DFT-PBEsol gives the rubidium silver yttrium fluoride Rb$_2$AgYF$_6$ in Fm-3m, No. 225 a volume of 18.6 Å³/atom.
DFT-PBEsol predicts that ZnSc2SnO6 in R3 has a volume of 11.6 Å³/atom.
MEAM (force field) predicts that the Fe-Co compound FeCo$_3$ in Pmmn, No. 59 has a volume of 11.3 Å³/atom.
optPBE-vdW gives the tantalum nitride Ta$_2$N in P-31m, No. 162 (-1.2% strain applied along the [1-100] axis) a volume of 13.5 Å³/atom.
DFT-PBEsol predicts that the niobium lead oxide Nb$_2$PbO$_6$ in C2/c, No. 15 has a volume of 13.0 Å³/atom. As measured, Nb2PbO6 (R3m) has a volume of 13.62 Å³/atom (diffraction).
PET-OMat-S (machine-learned potential) predicts that the indium gallium selenide InGa$_2$Se$_4$ in P-42m, No. 111 has a volume of 29.3 Å³/atom.
LAK predicts that delta-AuSn in P6$_3$/mmc, No. 194 (biaxially strained by -2% in the (0001) plane) has a volume of 24.7 Å³/atom. Experimentally, unstrained AuSn (P63/mmc) has a volume of 22.35 Å³/atom (diffraction).
SevenNet-l3i5 (machine-learned potential) gives Bi$_2$STeH$_2$ in P-3m1, No. 164 a volume of 19.0 Å³/atom.
DFT-PBEsol predicts that Na$_4$In$_4$As$_3$P in P1, No. 1 has a volume of 26.1 Å³/atom.
DFT-HSE06 gives YPd2Sn2 in P4/nmm a volume of 21.5 Å³/atom.
DFT-r2SCAN predicts that HAlSO$_5$ in C2/c, No. 15 has a volume of 9.5 Å³/atom.
DFT-HSE06 gives Ga$_4$BP$_5$ in R3m, No. 160 (at a pressure of 3 GPa) a volume of 18.1 Å³/atom.
MACE-MPA-0 (machine-learned potential) gives the Pd-Fe-Co compound Pd$_3$Fe$_2$Co in Cm, No. 8 a volume of 13.9 Å³/atom.
DFT (LDA) gives Kr in Fm-3m, No. 225 (at a pressure of 4 GPa) a volume of 29.5 Å³/atom.
DFT-HSE06 predicts that the V-Sn-Pb compound V$_6$SnPb in Pm-3, No. 200 has a volume of 15.0 Å³/atom.
SCAN gives the lanthanum yttrium copper oxide LaYCu$_2$O$_4$ in P-3m1, No. 164 a volume of 16.6 Å³/atom.